We ran DSH on C19H15NO6S4 (P-1) and found that its theoretical band gap is 2.73 eV. We ran GGA-PBEsol on L10 CoPt (P4/mmm) (+4.5% biaxial strain in the (001) plane) and found that its average volume per atom is 13.4 Å³ per atom. Measurements on unstrained CoPt (P4/mmm) find a volume of 13.34 Å³/atom (diffraction). When tetragonal Ga5Co4Fe (P4/mmm) is calculated with r²SCAN (remark: doubtful), the average volume per atom is 11.9 Å³ per atom. We ran r²SCAN on hexagonal ordered Zr1.5Ti1.5Pb (P-6m2) and found that its crystallographic density Dx is 8.299 g/cm3, its ⟨dNN⟩ is 3.063 Å, its unit cell dimension a is 6.184 Å, its lattice constant c is 5.024 Å and its mean distance between the lead site and the 12 closest atoms is 3.094 Å. We ran rev-vdW-DF2 on monteponite (CdO) and found that its average volume per atom is 13.3 Å³ per atom. In experiments on it, the volume is 12.95 Å³/atom (diffraction). We ran HSE on hexagonal CsPo (P63/mmc) (remark: doubtful: it includes the strain energy of another functional's geometry) and found that its energy relative to the Pbam phase is 2.210 meV/atom. We ran OFR2 on monoclinic C6H9N3S2 (P21) (under biaxial strain of -3% in the (001) plane) and found that its electron effective mass m* is 2.26 m_e. When trigonal Pd2Co3Ge3 (P3m1) is calculated with r2SCAN+rVV10, the electronic density of states near the Fermi level (within about 0.2 eV) is 0.664 states/eV per atom, the spin polarization near EF is -58.70 % and the largest atomic spin magnetic moment is 1.795 μB. We ran evGW0@PBEsol on monoclinic SnSe2 (P21/c) and found that its theoretical band gap is 2.62 eV. Experiment gives SnSe2 (P-3m1) a band gap of 1.02 eV. We ran PET-OMat-S (machine-learned potential) on trigonal Zn2TlKP2 (P-3m1) (in the RbTlZn2P2 lattice) and found that its Voigt–Reuss–Hill shear modulus is 18.71 GPa, its Hill-averaged Young's modulus is 47.23 GPa, its single-crystal elastic constant C11 is 95.06 GPa, its single-crystal elastic constant C12 is 30.40 GPa, its single-crystal elastic constant C13 is 11.94 GPa and its single-crystal elastic constant C33 is 37.34 GPa. We ran GGA-PBEsol on hexagonal VSe (P63/mmc) (under biaxial strain of +1% in the (0001) plane) (remark: not the ground state) and found that its electronic density of states near the Fermi level (within about 0.2 eV) is 0.881 states/eV per atom, its Fermi-surface average of vF is 2.246 10⁵ m/s, its spin polarization near EF is 43.84 %, its largest atomic spin magnetic moment is 1.847 μB, its E_strain is 0.577 meV/atom and its mean in-plane stress σ∥ (positive = tensile) is 0.931 GPa. When Bi4Se3Te3 (R3m) is calculated with rev-vdW-DF2 (remark: doubtful: the gap is so narrow that the bands may be crossed or inverted), the theoretical band gap is 0.13 eV. We ran r²SCAN on orthorhombic Ga3Sc2 (Immm) and found that its crystallographic density Dx is 5.301 g/cm3, its ⟨dNN⟩ is 2.654 Å, its unit cell dimension a is 3.895 Å, its length of lattice vector b is 5.709 Å, its lattice constant c is 8.426 Å and its average distance from the Ga site to the atoms in its nearest-neighbour shell is 2.793 Å. We ran GGA-PBEsol on tetragonal Pd2YGe2 (I4/mmm) and found that its average volume per atom is 17.8 Å³ per atom. We ran r²SCAN on rhombohedral FeRb2Se2O6 (R-3m) (in the K2FeSe2O6 lattice) and found that its magnetic moment per atom is 0.36 μB per atom. When NiSi2 (Fm-3m) (-1.5% biaxial strain in the (001) plane) is calculated with SevenNet-l3i5 (machine-learned potential), the average volume per atom is 13.3 Å³ per atom. Experimentally, unstrained NiSi2 (Fm-3m) has a volume of 13.17 Å³/atom (diffraction).